AlAsGaP (P3m1), (0001) biaxial strain, ε∥ = +3%, ε⊥ = 0 by GGA-PBEsol → lowest optical phonon at the zone centre (negative if imaginary) 80.79 cm⁻¹
AgBi2 (P-3m1) by HSE → volume 29 Å³ per atom
NbZr8 (I4/mmm) by GGA-PBEsol → computed band gap 0.0 eV
Mn2C (P63/mmc), on the lattice of Mn2N by HSE → bulk modulus 361 GPa
La2Pt2SiGe3 (Amm2) by GGA-PBEsol → volume 20 Å³ per atom
AgCuMgZn6 (Cm), (010) in-plane biaxial strain of +0.75% by SevenNet-l3i5 (machine-learned potential) → energy relative to the unstrained cell 0.303 meV/atom, mean in-plane stress, positive in tension 0.415 GPa
Sr2Cu2GaGe3 (Amm2) by GGA-PBEsol → density of states within about 0.2 eV of the Fermi level 0.401 states/eV per atom, shear modulus (Hill average) 39.38 GPa, Young's modulus (Hill average) 98.93 GPa, Poisson's ratio (Hill average) 0.256, longitudinal speed of sound in a polycrystal 4.451 km/s, transverse speed of sound in a polycrystal 2.549 km/s
CaGePd (P21/c), with the lattice vectors of CaPdSi by GGA-PBEsol → bulk modulus 86 GPa
Co4MnPd4 (I4/mmm), with the lattice vectors of MnCo4Ni4 by r²SCAN → transverse speed of sound in a polycrystal 3.264 km/s, elastic Debye temperature 492.6 K
CoFePt5 (R3m), uniaxial strain ∥ [0001]: +1% by GGA-PBEsol → lattice constant a 2.707 Å, lattice constant c 46.82 Å, density 18.28 g/cm³, mean distance to the nearest neighbour 2.621 Å, shortest distance from Co to its first shell of neighbours 2.585 Å, longest distance from Co to its first shell of neighbours 2.707 Å
HfTiCoIn (P4mm) by GGA-PBEsol → lattice constant a 2.966 Å, lattice constant c 7.623 Å, density 9.911 g/cm³, mean distance to the nearest neighbour 2.673 Å, shortest distance from Co to its first shell of neighbours 2.502 Å, longest distance from Co to its first shell of neighbours 2.966 Å
Cl6FeKY (P312) by PET-OMat-S (machine-learned potential) (remark: without LO-TO splitting) → highest zone-center phonon frequency 257 cm⁻¹
Nb8Ni (Fmmm), at 4 GPa by HSE → density of states within about 0.2 eV of the Fermi level 0.769 states/eV per atom
MgLa2TaO6 (R-3), -3% biaxial strain in the (11-20) plane by r²SCAN → lattice constant c 12.85 Å, density 7.876 g/cm³, mean distance to the nearest neighbour 2.087 Å, shortest distance from La to its first shell of neighbours 2.395 Å, longest distance from La to its first shell of neighbours 2.438 Å, strain normal to the (11-20) plane 2.268 %
Ga3Sc2 (Immm), (100) in-plane biaxial strain of +0.5% by r²SCAN → lattice constant a 3.880 Å, lattice constant b 5.735 Å, lattice constant c 8.465 Å, density 5.273 g/cm³, mean distance to the nearest neighbour 2.660 Å, shortest distance from Ga to its first shell of neighbours 2.469 Å
CCa4Fe4N3P4 (I4mm) by HSE → computed band gap 0.0 eV
stibnite antimony(III) sulfide by DFT-LDA → mean electron effective mass 0.40 electron masses
Ge2Ta2W (P4/mbm), (001) in-plane biaxial strain of -3% by DFT-LDA → density of states within about 0.2 eV of the Fermi level 0.535 states/eV per atom, energy relative to the unstrained cell 32.74 meV/atom, mean in-plane stress, positive in tension -11.21 GPa
Au4Ti (Pnma) by rMS-RPBEl → density of states within about 0.4 eV of the Fermi level 0.408 states/eV per atom
In5Ni (P4/mmm) by MACE-MPA-0 (machine-learned potential) → volume 23 Å³ per atom
Co5Si (P-3m1) by GGA-PBEsol → net magnetic moment 1.1 μB per atom
VCrPt6 (P4/mmm) by MACE-MPA-0 (machine-learned potential) → bulk modulus 253 GPa
HgAlNO (Pmma) by DFT-LDA → hole mass (harmonic mean over directions) 1.149 m_e
AgCa4N2Ti (Amm2) by SOGGA → density of states within about 0.2 eV of the Fermi level 0.479 states/eV per atom, spin polarisation near the Fermi level 22.67 %, largest spin moment on one atom 1.657 μB
Co2Ga3Mg2 (C2/m) by PET-OMat-S (machine-learned potential) (remark: without LO-TO splitting) → highest zone-center phonon frequency 297 cm⁻¹
A15 IrV3 (Pm-3n), (110) in-plane biaxial strain of -1.2% by r²SCAN → volume 13 Å³ per atom [measured: unstrained IrV3 (Pm-3n): volume 13.70 Å³/atom (diffraction)]
C3Hf2N4Zr5 (R3m), at 8 GPa by GGA-PBEsol → density of states within about 0.4 eV of the Fermi level 0.238 states/eV per atom
Cu2HfIn2Pt2Ti (I-4), with the lattice vectors of HfTiNi2Cu2In2 by BEEF-vdW → density of states within about 0.4 eV of the Fermi level 0.515 states/eV per atom
AlCa2Pt2 (Immm) by r2SCAN+rVV10 → density of states within about 0.2 eV of the Fermi level 0.380 states/eV per atom
SSiU (P4/nmm), (001) in-plane biaxial strain of +2.4% by GGA-PBEsol → volume 19 Å³ per atom [measured: unstrained SSiU (P4/nmm): volume 19.59 Å³/atom (diffraction)]
hexagonal zinc telluride (P63mc) by bond-order (force field) → volume 27 Å³ per atom [measured: volume 27.59 Å³/atom (diffraction)]
Al2B2NP3 (P3m1), uniaxial strain ∥ [11-20]: +1% by r²SCAN → volume 14 Å³ per atom